Calculated properties

W3MoSe2Te6 [No. 6] by r²SCAN+D3(BJ) → ΔHf -0.2 eV per atom
AlBP2 [No. 164], under an applied pressure of 6 GPa by PBE+D3(BJ) → dilatation ΔV/V -10.45 %
PbZrO3 [No. 38], under an applied pressure of 1.5 GPa by PBEsol → maximum distance from Zr to its first-shell neighbors 2.193 Å, dilatation ΔV/V -1.082 %
Na2KCrF6 [No. 225] by PBE+U → largest local spin magnetic moment μ_spin 2.811 μB
Zr3GeO8 [No. 121], +1.6% biaxial strain parallel to (001) by LDA → volume 11 Å³/atom [measured: unstrained Zr3GeO8 (I-42m): volume 10.91 Å³/atom (diffraction)]
Nb2WMo2 [No. 166], -3% biaxial strain parallel to (0001) by r2SCAN → perpendicular strain ε⊥ along the (0001) normal 4.159 %
Cd4S3Te [Cm] by Stillinger-Weber (force field) (remark: without LO-TO splitting) → highest optical phonon frequency at Γ 367 cm⁻¹
TaNbN2 [No. 12], +3% biaxial strain parallel to (001) by PBEsol → calculated band gap 0.0 eV
Be5CdO6 [No. 8] by LDA → volume 8 Å³/atom
rock-salt HfN [No. 225] by PBE → volume 12 Å³/atom [measured: volume 11.53 Å³/atom (diffraction)]
ScInN2 [No. 12], +4.5% (001) biaxial strain, out-of-plane dimension fixed by PBEsol → hole eff. mass (directional harmonic avg.) 0.526 mₑ, energy difference ΔE with respect to the unstrained lattice 58.66 meV atom⁻¹, avg. in-plane stress (+ = tension) 15.71 GPa
Sn5MgO6 [No. 99], -0.8% biaxial strain parallel to (001) by PBE0@PBE → calculated band gap 1.4 eV
W2MoSi6 [C2/m], -4.5% biaxial strain in the (001) plane by PBE → maximum distance from Mo to its first-shell neighbors 2.603 Å, perpendicular strain ε⊥ along the (001) normal 2.488 %
CoAl4 [I4/m] by PBE → density of states within about 0.2 eV of the Fermi energy 0.459 states/eV per atom
Li4ZrCO6 [No. 5], under an applied pressure of 16 GPa by PET-OMat-S (machine-learned potential) → volume 9 Å³/atom
Zr2Co3Ga [No. 194] by PBE → net spin moment 0.0 μ_B/atom